Simulation summary

compound; space group; case; method; remark; computed E_g [eV]; lab value
Hf2TiSnS8; P2/m, monoclinic; -; HSE06 hybrid DFT; -; 0.9; -
rutile-type MgF2; -; -; DFT (PBEsol); -; 6.7; band gap = 12.0 eV
Si3H; P-3m1, trigonal; two-dimensional structure, thickness 1 layer; HSE06@PBE; -; 1.5; -
Ga2AlP2As; Cm; -; HSE06 hybrid DFT; -; 2.1; -
ordered Zn0.5Cd0.5Te(110) surface; I-42d, tetragonal; film thickness 6.7 Å; PBE0@PBE; -; 3.0; -
AgIr; P4/mmm, tetragonal; -; DFT (PBEsol); -; 0.0; -
Sn2GeSeTe2; P3m1, trigonal; -; DFT (PBE); -; 0.4; -
MoPI; P63mc; sheet, 2 layers; r²SCAN+D3(BJ); -; 0.0; -
PbSiGe2; R3m, rhombohedral; -; PBE+rVV10L; -; 0.0; -
WS2; -; two-dimensional structure; HSEsol; -; 2.3; -
SrZrO3; Pnma; (100) surface, 11.6 Å film; DFT (PBEsol); -; 3.6; -
4H-SiC(10-10) surface; -; H-passivated thin film, t = 8.0 Å; PBE+D3; -; 2.8; bulk SiC (4H, P63mc): band gap = 3.3 eV
Al3PAs2(010) surface; Cc, monoclinic; film thickness 17.9 Å; HSE06@PBE; -; 1.6; -
wurtzite GaN; P63mc, hexagonal; -; HSE06@PBE; -; 3.2; band gap = 3.39 eV (300 K)
IrRh5; C2/m; -; DFT (PBE); -; 0.0; -
HfOS(001) surface; P213, cubic; film thickness 8.4 Å; HSE06@PBE; -; 3.3; -
ordered Bi2S0.5Se2.5; C2/m, monoclinic; two-dimensional structure, number of layers: 2; PBE+D3(BJ); -; 0.5; -
Lu2O3; P-3m1, trigonal; -; PBE+D3; -; 4.1; Lu2O3 (cubic, Ia-3): band gap = 5.8 eV
ordered Mg0.25Zn0.75O; Pm, monoclinic; -; HSEsol; -; 2.9; Mg0.25Zn0.75O (alloy, P63mc): band gap = 3.83 eV (film, optical absorption)
SnGeNBr; -; sheet; DFT (PBE); -; 0.9; -
Ge2Sb2S5; P-3m1, trigonal; two-dimensional structure, number of layers: 2; DFT-LDA; -; 0.4; -
LaLuO3(11-20) surface; P3m1, trigonal; film thickness 5.6 Å; DFT (PBE); -; 2.6; bulk LaLuO3 (perovskite, Pnma): optical gap = 5.6 eV
Ga2NP(11-20) surface; P3m1, trigonal; film thickness 5.3 Å; PW91; -; 1.0; -
Cd3SSeTe(010) surface; Cm, monoclinic; film thickness 8.7 Å; HSE06@PBE; -; 2.3; -
TlAs; -; thin (110)-oriented layer, ~9 Å thick, outermost As replaced by P; PBE+D3(BJ); -; 0.4; -
ordered In0.2Ga0.4Al0.4As(010) surface; Cm, monoclinic; film thickness 6.2 Å; r2SCAN meta-GGA; -; 0.7; -
CoIrSi2; Pmn21, orthorhombic; -; DFT (PBEsol); -; 0.0; -
WSeTe; P63mc; sheet, 2 layers; HSE03; doubtful: the step to a band edge, which was taken from another method's bands, may not hold here; 1.0; -
ordered Zn0.5Hg0.5S0.5Te0.375Se0.125; P3m1, trigonal; -; HSE06 hybrid DFT; -; 0.7; -
GeTiN2O; P21, monoclinic; -; DFT-LDA; -; 2.5; -
ordered In0.6Ga0.4As0.6Sb0.4; R3m, rhombohedral; -; DFT (PBEsol); -; 0.0; -
GeC5(11-20) surface; P3m1, trigonal; film thickness 5.5 Å; HSE03; doubtful: the gap is so narrow that the bands may be crossed or inverted; 0.1; -